r²SCAN+D3(BJ) predicts that Ti<sub>3</sub>V<sub>2</sub>WRh<sub>3</sub>Ga<sub>3</sub> (Imm2, no. 44) has a volume of 14.4 Å³/atom.
revPBE0 predicts that PbSnTe<sub>2</sub> (R3m, no. 160) (remark: without LO-TO splitting) has a highest zone-center phonon frequency of 142 cm-1. Measurements on Pb0.5Sn0.5Te (alloy, cubic rocksalt, Fm-3m) find a highest zone-centre phonon of 29.04 cm⁻¹ (5 K, inelastic neutron scattering).
GGA-PBEsol gives BaLiCuSi (R3m, no. 160) (remark: without LO-TO splitting) a highest zone-center phonon frequency of 436 cm-1.
TASK predicts that CsAcSe2 (P63/mmc) (-0.8% biaxial strain in the (11-20) plane) has a theoretical smallest direct gap of 4.181 eV.
HSE predicts that Ni<sub>2</sub>CoGa (F-43m, no. 216) has a density of states within about 0.2 eV of the Fermi level of 0.424 states/eV per atom, a spin polarisation near the Fermi level of -40.50 % and a largest spin moment on one atom of 1.983 μB.
GGA-PBEsol gives CdPbF6 (R-3) a lowest optical phonon at the zone centre (negative if imaginary) of 92.38 cm⁻¹, a mean electronic relative permittivity of 2.713, a long-wavelength refractive index (mean over directions) of 1.647 and a birefringence (extraordinary less ordinary index) of 0.033.
SCAN+rVV10 predicts that Ca2Pd3Ge (R-3m) has a volume of 18.3 Å³/atom.
r²SCAN gives Li<sub>2</sub>PbGeS<sub>4</sub> (I-42m, no. 121) (+2.4% uniaxial strain along [001]) a volume of 21.1 Å³/atom.
optB88-vdW gives V<sub>2</sub>Ag (Fmmm, no. 69) a volume of 15.0 Å³/atom.
PET-MAD-S 1.6 (machine-learned potential) predicts that Cs<sub>2</sub>KLa<sub>3</sub>Te<sub>3</sub>Se<sub>3</sub> (P1, no. 1) has a formation energy of -1.95 eV/atom.
HSE gives LuNi<sub>4</sub>Au (F-43m, no. 216) a volume of 13.5 Å³/atom.
GGA-PBEsol gives OsGa (Pm-3m, no. 221) (on the lattice of FeGa) (remark: without LO-TO splitting) a highest zone-center phonon frequency of 296 cm-1.
HSE predicts that Pd<sub>2</sub>Ag<sub>2</sub>Al (I4/mmm, no. 139) has a density of states within about 0.2 eV of the Fermi level of 0.210 states/eV per atom.
DD-r²SCANH predicts that RbBaSrO<sub>6</sub>Cl (R3m, no. 160) has a theoretical band gap of 4.48 eV.
r²SCAN predicts that La<sub>2</sub>Ag<sub>3</sub>AuSi<sub>4</sub> (C222, no. 21) has a formation energy of -0.55 eV/atom.
GGA-PBEsol gives InBiSe2 (R3m) a formation energy of -0.34 eV/atom.